Simulation summary

At the DFT-PBEsol level, SiTa (I-4m2) shows a mass per unit volume of 10.56 g/cm3, a mean nearest-neighbour (NN) spacing of 2.517 angstrom, a cell length a of 4.834 angstrom, a c-axis length of 2.812 angstrom and an average nearest-neighbor distance at the 6-coordinate Ta site of 2.616 angstrom.
At the DFT-PBE level, WSSe (P-6m2) (+3% equibiaxial strain in (0001)) shows a computed lowest direct bandgap of 1.197 eV. In the lab, WSSe (alloy, P63/mmc) shows an optical gap of 1.77 eV (1 layer, micro-photoluminescence peak).
According to DFT-PBEsol, cubic GeTe (pressure: 4 GPa) has a cell length a of 5.785 angstrom, a mass per unit volume of 6.868 g/cm3, a mean nearest-neighbour (NN) spacing of 2.893 angstrom and an average nearest-neighbor distance at the 6-coordinate Ge site of 2.893 angstrom. When GeTe (cubic, Fm-3m) at ambient pressure is measured, the density is 6.16 g/cm³ (298 K). When GeTe (rocksalt, Fm-3m) at ambient pressure is measured, a = 6.01 Å.
At the HSE06@PBE level, nitratine (NaNO<sub>3</sub>) (pressure: 1.5 GPa) shows a computed lowest direct bandgap of 5.449 eV.
According to DFT-PBE, double perovskite Cs2AgSbCl6 (Fm-3m) (-1% uniaxial strain along [001]) has an energy relative to the unstrained structure of 0.239 meV per atom and a σ (uniaxial, tension positive) of -0.237 GPa.
At the PBE+D3(BJ) level, TiSn2S6 (P-3m1) (+0.8% biaxial strain in the (0001) plane) shows a mean atomic volume of 21.4 A^3/atom.
According to SevenNet-l3i5 (machine-learned potential), MnTe (Fm-3m) (remark: not the ground state) has a formation energy of -0.08 eV/atom. Measurements on MnTe (P63/mmc) find a formation enthalpy of -111.3 kJ/mol, or -0.5768 eV/atom (powder, 298 K, calorimetry).
At the DFT-PBEsol level, VCr3Si4 (R3) (+1.6% biaxial strain in the (0001) plane) shows a cell length a of 6.565 angstrom, a c-axis length of 7.903 angstrom, a mass per unit volume of 5.393 g/cm3, a mean nearest-neighbour (NN) spacing of 2.322 angstrom, a shortest bond length from Si to its first coordination sphere of 2.308 angstrom and a distance from Si to its farthest first-shell neighbor of 2.901 angstrom.
According to DFT-r2SCAN, Ag<sub>4</sub>Cr<sub>3</sub>MnO<sub>8</sub> (C2/m) has a magnetization M of 0.81 Bohr magnetons per atom.
At the PBE+U level, Ni<sub>2</sub>Si<sub>2</sub>O<sub>7</sub> (C2/m) shows a cell length a of 5.860 angstrom, a b-axis lattice constant of 8.547 angstrom, a c-axis length of 4.786 angstrom and a lattice angle β of the conventional cell of 99.90 degrees.
At the DFT-PBEsol level, RuCu (Pm-3m) shows a near-Fermi-level density of states (DOS, window half-width ≈ 0.2 eV) of 1.188 states/eV per atom and an average band velocity magnitude at E<sub>F</sub> of 3.936 10⁵ m/s.
At the DFT-PBE level, VPt<sub>2</sub>NiSi<sub>2</sub> (Pmc2<sub>1</sub>) shows a mean atomic volume of 14.2 A^3/atom.